First-principles data

DFT-PBEsol run on Nb2TiMoN4 (P-3m1), 1 + 1 superlattice finished: DOS within ~0.4 eV of EF = 0.465 states/eV per atom
PBE+D3(BJ) run on SnSeTe, sheet, two layers, turned 180°, Te over Sn finished: DOS within ~0.2 eV of EF = 0.335 states/eV per atom, interlayer binding energy Eb of the two sheets = 0.387 J/m²
MACE-MPA-0 (machine-learned potential) run on Y2TaNbO8 (P2), 1 + 1 superlattice finished: shear modulus (VRH average) = 61.54 GPa, E_Hill = 160.7 GPa, highest Γ-point phonon frequency of the simulation cell = 766.2 cm-1, Poisson's ratio (Voigt–Reuss–Hill average) = 0.306, longitudinal wave velocity of the polycrystalline aggregate = 5.905 km s⁻¹, polycrystalline shear wave velocity = 3.124 km s⁻¹
DFT-PBEsol run on Hf2Ti2CN (I-4m2), 1 + 1 superlattice finished: DOS within ~0.4 eV of EF = 0.550 states/eV per atom
DFT-PBEsol run on CoPtSi2 (P4mm) finished: density ρ = 10.15 g/cm³, mean nearest-neighbour distance = 2.337 Å, lattice parameter along the a axis = 3.194 Å, cell length c = 4.974 Å, mean Pt–neighbor distance (6 nearest neighbors) = 2.469 Å
DFT-PBE run on CoCu (P4/mmm), 3 + 3 superlattice finished: DOS within ~0.4 eV of EF = 0.869 states/eV per atom, spin polarization around the Fermi energy = -61.29 %, largest local spin magnetic moment μ_spin = 1.652 μ_B, unscreened plasma energy averaged over polarisation directions = 6.280 eV, ħω_p,ab = 6.393 eV, intraband plasma energy for polarisation parallel to the c axis = 6.049 eV
DFT-PBEsol run on Mn3InC (Pm-3m) finished: DOS within ~0.4 eV of EF = 0.945 states/eV per atom, spin polarization around the Fermi energy = -29.76 %, largest local spin magnetic moment μ_spin = 1.472 μ_B
DFT-PBE run on Al4PAs2Sb (Amm2) finished: directionally averaged hole effective mass (harmonic mean) = 0.230 m₀
PET-OMat-S (machine-learned potential) run on cubic CsSnCl3 (Pm-3m) finished: V/N = 35.8 A^3/atom [experiment: volume 33.35 Å³/atom (diffraction)]
revPBE run on InAlO3 (Cm) finished: formation energy per atom = -1.97 eV per atom
RPBE run on VSnSe4 (P-3m1) (remark: doubtful: it includes the strain energy of another functional's geometry) finished: formation energy per atom = -0.32 eV per atom
HSE03 run on MnBi2Te4, sheet finished: net magnetic moment μ = 0.71 μ_B/atom